DFT results

Task: estimate the DFT (PBE) result for ScZnSi [P-6m2].
Answer: length of lattice vector a 4.176 angstrom and unit-cell parameter c 3.290 angstrom

Q: What does DFT (PBEsol) give for antifluorite Na2Te?
A: The length of lattice vector a is 7.244 angstrom.
Experiment gives it a = 7.314 Å (antifluorite).

Q: What does DFT (PBEsol) give for tetragonal rhodium oxide (RhO2) [P4_2/mnm, #136]?
A: The length of lattice vector a is 4.465 angstrom and the unit-cell parameter c is 3.079 angstrom.
As measured, RhO2 (P42/mnm) has a = 4.489, c = 3.09 Å (rutile).

Task: estimate the DFT (PBE) result for antimony replacing arsenic in ZB AsGa (1 of 16 replaced).
Answer: length of lattice vector a 5.795 angstrom, mean distance between the dopant and its 4 nearest neighbours 2.631 angstrom and change in average atomic volume 1.445 %

Task: estimate the DFT (PBE) result for nitrogen replacing oxygen in tetragonal O2Si [I4_1/amd, #141] (25% N substitution).
Answer: length of lattice vector a 3.576 angstrom, unit-cell parameter c 8.678 angstrom, mean distance between the dopant and its 3 nearest neighbours 1.834 angstrom and change in average atomic volume 3.279 %

Task: estimate the DFT (PBEsol) result for rhombohedral ruthenium palladium silicide (RuPdSi4) [R-3m, #166].
Answer: length of lattice vector a 4.006 angstrom and unit-cell parameter c 19.76 angstrom

Task: estimate the DFT (PBEsol) result for monoclinic tungsten oxide (WO3) [P2_1/c, #14].
Answer: length of lattice vector a 5.310 angstrom, unit-cell parameter b 5.265 angstrom, unit-cell parameter c 7.713 angstrom, mass density 7.141 g/cm³, conventional unit-cell parameter β 90.74 degrees and average distance from W to its 6 nearest neighbors 1.919 angstrom
When WO3 (triclinic, P-1) is measured, the density is 7.16 g/cm³.

Q: What does PBE+D3(BJ) give for hexagonal titanium molybdenum selenide (TiMoSe4) [P-6m2, #187]?
A: The length of lattice vector a is 3.357 angstrom and the unit-cell parameter c is 12.47 angstrom.

Q: What does r2SCAN meta-GGA give for zinc replacing aluminum in tetragonal Ru-Cu-Al compound RuCuAl4 [P4/mmm, #123] (3.12% Zn substitution)?
A: The length of lattice vector a is 4.272 angstrom, the unit-cell parameter c is 5.403 angstrom, the mean distance between the dopant and its 10 nearest neighbours is 2.755 angstrom and the change in average atomic volume is -0.114 %.

Q: What does DFT (PBE) give for a (110) thin film of tin oxide (SnO2) (ca. 7 Å thick)?
A: The length of lattice vector a is 5.734 angstrom, the unit-cell parameter b is 10.36 angstrom, the mean distance to the closest neighbouring atom is 2.025 angstrom and the height difference Δz between the highest and lowest atoms is 6.078 angstrom.

Task: estimate the DFT (PBEsol) result for a (11-20) film of ThPb (about 9 Å thick).
Answer: length of lattice vector a 5.896 angstrom, unit-cell parameter b 6.031 angstrom, mean distance to the closest neighbouring atom 3.316 angstrom and height difference Δz between the highest and lowest atoms 6.814 angstrom

Q: What does DFT (PBEsol) give for orthorhombic barium strontium zirconium oxide (BaSrZr2O6) [Imm2, #44]?
A: The length of lattice vector a is 5.860 angstrom, the unit-cell parameter b is 8.240 angstrom and the unit-cell parameter c is 5.874 angstrom.

Task: estimate the DFT (PBEsol) result for tetragonal Au-Pd-Bi compound Au2PdBi [P4/mmm, #123].
Answer: length of lattice vector a 4.085 angstrom, unit-cell parameter c 4.511 angstrom, mass density 15.65 g/cm³, mean distance to the closest neighbouring atom 2.888 angstrom and average distance from Bi to its 12 nearest neighbors 2.991 angstrom

Q: What does DFT (PBEsol) give for hexagonal titanium phosphide (TiP) [P6_3/mmc, #194]?
A: The length of lattice vector a is 3.455 angstrom and the unit-cell parameter c is 11.61 angstrom.
Experimentally, it has a = 3.487 Å (room-temperature form, similar to NiAs).

Q: What does DFT (PBE) give for SnSi2 [Cm]?
A: The length of lattice vector a is 7.182 angstrom, the unit-cell parameter b is 12.41 angstrom and the unit-cell parameter c is 4.136 angstrom.

Task: estimate the DFT (PBEsol) result for Ba substituting for Sr in SrTl [P4/mmm] (under +2.4% of biaxial strain in the (001) plane, 1 in 16).
Answer: length of lattice vector a 4.121 angstrom, unit-cell parameter c 3.919 angstrom, mean distance between the dopant and its 14 nearest neighbours 3.786 angstrom and change in average atomic volume 0.656 %

Task: estimate the r2SCAN meta-GGA result for nitrogen replacing oxygen in tetragonal copper oxide (CuO) [P4_2/mmc, #131] (12.5% N substitution).
Answer: length of lattice vector a 2.893 angstrom, unit-cell parameter c 5.117 angstrom, mean distance between the dopant and its 4 nearest neighbours 1.907 angstrom and change in average atomic volume -0.745 %

Task: estimate the r2SCAN meta-GGA result for Sb substituting for Ge (site 3 of 4) in Pt2GeSi [Pm] (25% Sb).
Answer: length of lattice vector a 8.483 angstrom, unit-cell parameter b 3.654 angstrom, unit-cell parameter c 8.444 angstrom, mean distance between the dopant and its 8 nearest neighbours 2.842 angstrom and change in average atomic volume 3.715 %

Task: estimate the DFT (PBEsol) result for aluminum replacing silicon (site 1 of 2) in trigonal Ge2Si [P3m1, #156] (biaxial ε_∥ = +4.5% in (0001) ({111} in cubic indices), 1/8 substitution).
Answer: length of lattice vector a 4.138 angstrom, unit-cell parameter c 9.537 angstrom, mean distance between the dopant and its 4 nearest neighbours 2.502 angstrom and change in average atomic volume 0.406 %

Task: estimate the DFT (PBEsol) result for trigonal Al-Cu compound Al2Cu [P-3m1, #164] (+2% biaxial strain in the (0001) plane ({111} of the parent cubic lattice)).
Answer: length of lattice vector a 2.889 angstrom and unit-cell parameter c 6.143 angstrom

Q: What does DFT (PBE) give for cubic vanadium nickel silicide (VNiSi) [F-43m, #216]?
A: The length of lattice vector a is 5.482 angstrom, the mass density is 5.554 g/cm³, the mean distance to the closest neighbouring atom is 2.374 angstrom and the shortest interatomic distance is 2.374 angstrom.

Q: What does r2SCAN meta-GGA give for monoclinic C6MoSi5 [Cm, #8]?
A: The length of lattice vector a is 10.42 angstrom, the unit-cell parameter b is 3.064 angstrom and the unit-cell parameter c is 8.990 angstrom.

Task: estimate the PBE+D3(BJ) result for phosphorus replacing sulfur (site 2 of 2) in trigonal GaIn3S2Se2 [P3m1, #156] (1 of 8 replaced).
Answer: length of lattice vector a 3.916 angstrom, unit-cell parameter c 15.85 angstrom, mean distance between the dopant and its 3 nearest neighbours 2.510 angstrom and change in average atomic volume -0.840 %

Q: What does DFT (PBEsol) give for tetragonal calcium palladium silicide (CaPd2Si2) [I4/mmm, #139]?
A: The length of lattice vector a is 4.161 angstrom, the unit-cell parameter c is 9.853 angstrom, the mass density is 6.017 g/cm³, the mean distance to the closest neighbouring atom is 2.562 angstrom and the shortest interatomic distance is 2.378 angstrom.
In the lab, it shows a = 4.22, c = 9.77 Å.

Q: What does DFT (PBE) give for rhombohedral LiN2NaO6 [R-3, #148]?
A: The length of lattice vector a is 4.938 angstrom and the unit-cell parameter c is 16.25 angstrom.

Task: estimate the DFT (PBE) result for orthorhombic vanadium tantalum niobium carbide (VTaNbC3) [Imm2, #44].
Answer: length of lattice vector a 3.105 angstrom, unit-cell parameter b 4.403 angstrom, unit-cell parameter c 9.298 angstrom, mass density 9.426 g/cm³, mean distance to the closest neighbouring atom 2.171 angstrom and shortest interatomic distance 2.155 angstrom

Q: What does DFT (PBEsol) give for barium replacing lanthanum in orthorhombic lanthanum manganese silicide (LaMnSi2) [Cmcm, #63] (-1% biaxial strain in the (010) plane, 1/8 doping)?
A: The length of lattice vector a is 4.066 angstrom, the unit-cell parameter b is 17.83 angstrom, the unit-cell parameter c is 3.952 angstrom, the mean distance between the dopant and its 14 nearest neighbours is 3.216 angstrom and the change in average atomic volume is 0.922 %.

Task: estimate the DFT (PBEsol) result for yttrium replacing calcium in hexagonal CaHgOS [P6_3mc, #186] ((0001) biaxial strain ε_∥ = +1.6% (ordered-cell indexing), 1 of 8 sublattice sites).
Answer: length of lattice vector a 3.895 angstrom, unit-cell parameter c 12.04 angstrom, mean distance between the dopant and its 3 nearest neighbours 2.202 angstrom and change in average atomic volume 0.289 %

Task: estimate the DFT (PBE) result for tetragonal ordered CdTe0.5Se0.5 [P-4m2, #115].
Answer: length of lattice vector a 4.537 angstrom, unit-cell parameter c 6.401 angstrom, mass density 5.437 g/cm³, mean distance to the closest neighbouring atom 2.746 angstrom and average distance from Cd to its 4 nearest neighbors 2.778 angstrom

Q: What does DFT (PBEsol) give for silver replacing molybdenum in cubic Ta-W-Mo compound TaWMo2 [Fm-3m, #225] (1 of 16 replaced)?
A: The length of lattice vector a is 6.342 angstrom, the mean distance between the dopant and its 8 nearest neighbours is 2.787 angstrom and the change in average atomic volume is 0.292 %.

Task: estimate the PBE+D3(BJ) result for arsenic replacing selenium (next to 3 Nb) in trigonal NbSe2Te2W [P3m1, #156] (1 of 8 replaced).
Answer: length of lattice vector a 3.446 angstrom, unit-cell parameter c 13.22 angstrom, mean distance between the dopant and its 3 nearest neighbours 2.546 angstrom and change in average atomic volume -0.161 %

Task: estimate the DFT (PBE) result for hexagonal magnesium zinc oxide (MgZn2O3) [P6_3mc, #186].
Answer: length of lattice vector a 3.295 angstrom and unit-cell parameter c 15.73 angstrom